Simulation summary

## Ce5SmN6 (C2/m)
r²SCAN results
cerium 5d density of states at the Fermi energy per eV per cerium atom: 0.29
cerium 4f density of states at the Fermi energy per eV per cerium atom: 1.69
samarium 5d density of states at the Fermi energy per eV per samarium atom: 0.31
nitrogen 2p density of states at the Fermi energy per eV per nitrogen atom: 0.032

## CuPt2Pd2 (R-3m)
r²SCAN results
Drude plasma energy ħΩ_p: 4.30 eV
Fermi-surface rms average of vF: 2.92 ×10⁵ m/s
ρλ: 9.00 ×10⁻¹⁶ Ω m²
lowest Drude plasma frequency: 4.05 eV
highest plasma frequency ωp in any direction: 4.76 eV
electrical resistivity times electron mean free path (ρ·λ) for transport along the best axis: 8.01 ×10⁻¹⁶ Ω m²

## ZnRu2Sc3 (P4/mmm)
r²SCAN results
per-atom electron population of the occupied Sc(3d) states: 1.9
normalized first moment of the occupied Sc 3d projected density of states about EF: -1.82 eV
per-atom electron population of the occupied Ru(4d) states: 7.6
normalized first moment of the occupied Ru 4d projected density of states about EF: -1.89 eV
per-atom electron population of the occupied Zn(3d) states: 9.9
normalized first moment of the occupied Zn 3d projected density of states about EF: -7.23 eV

## GaCo (C2/m)
r²SCAN results
per-atom electron population of the occupied Co(3d) states: 7.9
normalized first moment of the occupied Co 3d projected density of states about EF: -2.07 eV
per-atom electron population of the occupied Ga(4s) states: 1.1
normalized first moment of the occupied Ga 4s projected density of states about EF: -7.69 eV
per-atom electron population of the occupied Ga(4p) states: 2.4
normalized first moment of the occupied Ga 4p projected density of states about EF: -4.67 eV

## MnCrB4 (Immm)
r²SCAN results
average Bader volume per Cr atom: 8.3 Å3
average Bader volume per Mn atom: 8.4 Å3
average Bader volume per B atom: 7.7 Å3

## In2ReH5 (I4mm)
r2SCAN+rVV10 results
energy spacing of the two uppermost valence bands: 0.80 eV

## Bi2Te3 (C2/m)
r2SCAN+rVV10 results
elastic shear modulus: 13.3 GPa
modulus of elasticity: 33.8 GPa
Poisson's ratio: 0.27
density ρ: 7.51 g/cm^3
K: 23.1 GPa
universal anisotropy: 4.0
experimental value: Bi2Te3 (R-3m): shear modulus = 18 GPa (polycrystal, 300 K, resonant ultrasound), Young's modulus = 32.4 GPa (single crystal, bulk, nanoindentation), bulk modulus = 28.1 GPa (powder, equation-of-state fit below 3.2 GPa); Bi2Te3 (tellurobismuthite, R-3m): density = 7.815 g/cm³

## Cu4La2CaSi4 (Immm)
r²SCAN results
interband ε2 at 0.5 eV: 41
interband ε2 at 0.75 eV: 41
interband ε2 at 1 eV: 28
interband ε2 at 1.25 eV: 21
interband ε2 at 1.5 eV: 20
interband ε2 at 2 eV: 12